Ag2TiF6 (P-31m)
functional: DFT (PBEsol)
mean atomic volume: 14 Å^3/atom

VTe2 (R3m)
functional: rVV10
mean atomic volume: 26 Å^3/atom
measured: VTe2 (C2/m): volume 24.47 Å³/atom (diffraction)

MgZn3Se2Te2 (P3m1)
functional: DFT-LDA
mean atomic volume: 26 Å^3/atom

TiAg3 (P63/mmc), +2% biaxial strain in the (0001) plane
functional: DFT (PBEsol)
mean atomic volume: 17 Å^3/atom

CuZnI3Br (P1)
functional: rVV10
mean atomic volume: 33 Å^3/atom

Ni2GaAl (P4/mmm)
functional: SG4
mean atomic volume: 12 Å^3/atom

ZrSn2Se4Te2 (P3m1), -0.75% biaxial strain in the (0001) plane
functional: rVV10
mean atomic volume: 29 Å^3/atom

rocksalt ThN
functional: TPSS
mean atomic volume: 17 Å^3/atom
measured: volume 17.07 Å³/atom (diffraction)

PbMg4SeTe4 (I4/mmm), at 4 GPa
functional: HISS+SOC
mean atomic volume: 25 Å^3/atom

NiPt (R-3m), +1.5% biaxial strain in the (10-10) plane
functional: DFT (PBEsol)
mean atomic volume: 13 Å^3/atom

ScGaAl2N4 (Pm), -1.5% biaxial strain in the (100) plane
functional: PET-OMat-S (machine-learned potential)
mean atomic volume: 12 Å^3/atom

MoNiRu (P-6m2)
functional: DFT-LDA
mean atomic volume: 13 Å^3/atom

InGa3Al2As6 (Cm)
functional: DFT (r2SCAN)
mean atomic volume: 24 Å^3/atom

Mg3CdTe4 (P-43m)
functional: PET-OMat-S+D3(BJ) (machine-learned potential)
mean atomic volume: 33 Å^3/atom

MgTiAuPd (F-43m)
functional: DFT (PBEsol)
mean atomic volume: 16 Å^3/atom

Ba2HfZrO6 (Fm-3m), at 20 GPa
functional: hybrid DFT (HSE06)
mean atomic volume: 13 Å^3/atom

Fr5CuO2Te (P4/mmm)
functional: PET-MAD-S 1.6 (machine-learned potential)
mean atomic volume: 39 Å^3/atom

Cs3RbS2 (P-4m2), at 0.5 GPa
functional: DFT (r2SCAN)
mean atomic volume: 43 Å^3/atom

CdHgS2 (P-4m2), at 8 GPa
functional: PET-OMAD-S (machine-learned potential)
mean atomic volume: 23 Å^3/atom

CuBiS2 (R-3m)
functional: r²SCAN+D4
mean atomic volume: 27 Å^3/atom
measured: CuBiS2 (Pnma): volume 21.85 Å³/atom (diffraction)

Na2AlGaS4 (I-42m)
functional: WC
mean atomic volume: 20 Å^3/atom

KTlH2Cl4 (I422)
functional: vdW-DF2
mean atomic volume: 26 Å^3/atom

Zn3BeN2O (P4/mmm)
functional: SevenNet-0 (machine-learned potential)
mean atomic volume: 10 Å^3/atom

MgZrCo4 (F-43m)
functional: r²SCAN+rVV10
mean atomic volume: 13 Å^3/atom